* rhombohedral SrRu₂O₈ (space group R3̄): r²SCAN energy of formation -1.28 eV per atom
* GdTi0.25Fe0.75O3 (space group Pnma), random alloy: r2SCAN+U energy of formation -3.03 eV per atom
* xenotime ErPO₄: r²SCAN energy of formation -3.34 eV per atom [experiment: formation enthalpy = -1985 kJ/mol (powder, 298 K, oxide-melt drop solution calorimetry)]
* CuPN2 (space group I-42d): r²SCAN energy of formation -0.27 eV per atom
* orthorhombic Ba₂IrO₅ (space group Pnma): r²SCAN energy of formation -2.07 eV per atom
* monoclinic CaGe₃S₄ (space group Pm): r2SCAN+rVV10 energy of formation -0.78 eV per atom
* A15 V₃As (space group Pm3̄n): r²SCAN energy of formation -0.53 eV per atom
* SnS₁₋ₓTeₓ (x = 0.9) (space group Pnma), chemically disordered alloy: r2SCAN+rVV10 energy of formation -0.29 eV per atom
* orthorhombic HfCrP (space group Pnma): r²SCAN energy of formation -0.95 eV per atom
* Bi₂Fe₃AlO₉ (space group Pbam), chemically disordered alloy: r2SCAN+U energy of formation -1.87 eV per atom
* orthorhombic ScAsS₃ (space group Pnma): r2SCAN+rVV10 energy of formation -1.15 eV per atom
* orthorhombic RbTlSO₄ (space group Cmcm): r²SCAN energy of formation -1.68 eV per atom